Y2ScSi6 (P6/mmm) | TM | average volume per atom: 17.9 Å³ per atom
Ra2LaFeO6 (Fm-3m) | r2SCAN meta-GGA (remark: not the ground state) | average volume per atom: 15.2 Å³ per atom
Os2B3 (P6_3/mmc) | PET-OMAD-S (machine-learned potential) | average volume per atom: 9.5 Å³ per atom
Ca4N2ClI (P-6m2) | GGA-PBEsol | average volume per atom: 20.2 Å³ per atom
CaNb2O6 (C2/m) | HSE06 hybrid DFT | average volume per atom: 13.8 Å³ per atom; vs lab value: CaNb2O6 (Pbcn): volume = 12.41 Å³/atom (diffraction)
Cd3In2O6 (R3m) | HSE06 hybrid DFT | average volume per atom: 14.9 Å³ per atom
Sc3AuIn2 (P4/mmm) | GGA-PBEsol | average volume per atom: 20.8 Å³ per atom
delafossite LaCuO2 (R-3m) | HSE06 hybrid DFT | average volume per atom: 18.1 Å³ per atom; vs lab value: volume = 18.10 Å³/atom (diffraction)